Calculated properties

Compound; Symmetry; System; Functional; Remark; Result; measured
Ti4AuAsN2; P-6m2; Ge substituting for As, 1 in 4; rMS-RPBEl; -; DOS within ~0.4 eV of EF 0.527 states/eV per atom; -
Al3Ga3InSb7; No. 1; -; HSE06 hybrid DFT; -; "computed width of the largest electronic gap close to EF 1.213 eV; computed energy of the lowest unoccupied state relative to the highest occupied state 1.213 eV"; -
Cu4Si; No. 87; -; PET-OMat-S (machine-learned potential); -; "Voigt–Reuss–Hill shear modulus 40.86 GPa; Young's modulus E in the Hill approximation 111.7 GPa; stiffness matrix element C11 188.5 GPa; stiffness matrix element C12 113.8 GPa; stiffness matrix element C13 121.5 GPa; stiffness matrix element C33 165.1 GPa"; -
SnCd5ZnO8; No. 71; -; SevenNet-l3i5 (machine-learned potential); doubtful: the cell is unstable against strain in DFT; bulk modulus 103 GPa; -
Ca2CdO3; P-3m1; (10-10) surface, 5.9 Å film; HSEsol; -; computed minimum direct energy gap 2.852 eV; -
Fe2Te; P-3m1; -; HSE06+D3(BJ); -; computed band gap 0.0 eV; -
Cs3BP2; No. 15; -; r2SCAN meta-GGA; -; mean atomic volume 37 Å³ per atom; volume = 36.78 Å³/atom (diffraction)
PdTiGe; No. 157; Pt atom occupying a Ti lattice site (PtTi), substituted fraction x = 1/9; r2SCAN meta-GGA; -; DOS within ~0.4 eV of EF 0.650 states/eV per atom; -
Sn2Pb4S5Se; No. 6; Br atom occupying a S lattice site (BrS) (site 1 of 5), substituted fraction x = 1/20; HSE06 hybrid DFT; -; "computed width of the largest electronic gap close to EF 0.273 eV; computed energy of the lowest unoccupied state relative to the highest occupied state 0.000 eV"; -
GaYI2Cl2; No. 2; -; DFT-LDA; -; "hole effective mass mh* harmonically averaged over directions 0.640 m0; excess enthalpy over a mechanical mixture of C2/m YGaI4 and C2/m YGaCl4 9.802 meV/atom"; -
TiHf3O8; No. 215; F atom occupying an O lattice site (FO) (3-fold site), substituted fraction x = 1/16; SevenNet-0 (machine-learned potential); -; substitution energy 0.7 eV; -
HPb2PF10; P-1; Sb substituting for Pb, 1 in 4; rVV10; -; substitution energy 2.7 eV; -
epsilon-W2C; -; Au atom occupying a W lattice site (AuW), substituted fraction x = 1/18; N12; -; DOS within ~0.4 eV of EF 0.496 states/eV per atom; -
Ti2Sc2N3; No. 2; C atom occupying a N lattice site (CN) (next to 4 Sc and 2 Ti), substituted fraction x = 1/15; HSE12; -; DOS within ~0.4 eV of EF 0.271 states/eV per atom; -
Ir2FeNb; No. 123; Cr atom occupying a Nb lattice site (CrNb), substituted fraction x = 1/8; DFT (PBEsol); doubtful; "cell parameter a 3.819 Å; c lattice constant 3.753 Å; mean distance between the dopant and its 12 nearest neighbours 2.631 Å; change in average atomic volume -1.026 %"; -
IrSr4O6; No. 167; -; r2SCAN meta-GGA; -; max. atomic spin moment ms 0.517 μ_B; -